How well do first-principles methods describe Ag2PdCl4 (Cmce)?

Volume: calculated: DFT-r2SCAN 23.61 Å³/atom; DFT-PBE 24.86 Å³/atom; r2SCAN+rVV10 22.83 Å³/atom; DFT-HSE06 24.7 Å³/atom | experiment: 23.43 Å³/atom (diffraction)